Calculated properties

With MACE-MPA-0 (machine-learned potential), we obtain for calcite-type ScBO3 (space group R-3c) (+1.2% biaxial strain in the (0001) plane) a volume per atom of 10.4 Å³ per atom. Experimentally, unstrained ScBO3 (R-3c) has a volume of 9.93 Å³/atom (diffraction). Calculations on PbHgSeTe (space group P3m1) with DFT (LDA) (remark: doubtful: the gap is so narrow that the bands may be crossed or inverted) yield a calculated band gap of 0.12 eV. With DFT (PBE), we obtain for an isolated sheet of Sb2SnTe4 (biaxial in-plane strain ε = +1.5%) a mh* (harmonic average over directions) of 0.435 m₀. With DFT (r2SCAN), we obtain for an isolated sheet of Bi2S3 (biaxial in-plane strain ε = -1%) an EA of 4.22 eV. With PET-MAD-S 1.6 (machine-learned potential), we obtain for ordered Sc0.25In0.25Al0.5N (space group P2/m, no. 10) a lowest zone-center optical phonon frequency (negative if imaginary) of 175.6 1/cm. With DFT (PBE), we obtain for MgN2Sn (space group P3m1, no. 156) a bulk elastic modulus of 114 GPa. Calculations on CHf2N3Ta2 (space group P-6m2, no. 187) with PET-OMAD-S (machine-learned potential) yield a ΔEf of -1.31 eV per atom. With revPBE, we obtain for VO2 (space group I41/amd) a net magnetic moment μ of 0.33 μB/atom. With PET-OMat-S (machine-learned potential), we obtain for ordered Ta0.75Nb0.25C (space group Cmmm, no. 65) (-3% uniaxial strain parallel to [001]) a strain energy of 13.25 meV/atom and a σ_uniaxial (tensile > 0) of -12.99 GPa. With DFT (PBE), we obtain for cubic F6K2Si (space group Fm-3m, no. 225) (+0.8% uniaxial strain parallel to [001]) (remark: doubtful) a mh* (harmonic average over directions) of 6.352 m₀. Calculations on CsAu (space group Pm-3m) (-0.75% uniaxial strain along [111]) with optB88-vdW yield a mh* (harmonic average over directions) of 0.165 m₀, a strain energy of 0.233 meV/atom and a σ_uniaxial (tensile > 0) of -0.281 GPa. Calculations on ordered TiS0.5Se0.75Te0.75 (space group P3m1, no. 156) with MACE-MPA-0 (machine-learned potential) (remark: doubtful: it includes the strain energy of another functional's geometry) yield a ΔEf of -1.00 eV per atom. With DFT (PBE), we obtain for ordered LiTa0.5Nb0.5O3 (space group P4/m, no. 83) (at p = 20 GPa) a calculated minimum vertical band gap of 2.215 eV. Calculations on a sheet of InGaS2 with PBE+D3(BJ) (remark: doubtful) yield an EA of 4.25 eV. Calculations on orthorhombic N2SiZn ((001)-plane biaxial strain: +0.5%) with PBE0@PBE yield a calculated minimum vertical band gap of 5.868 eV. Calculations on Cu2GaInSe4 (space group I-4) (-1.2% biaxial strain in the (001) plane) with DFT (r2SCAN) (remark: doubtful: it includes the strain energy of another functional's geometry) yield a strain energy of 3.348 meV/atom.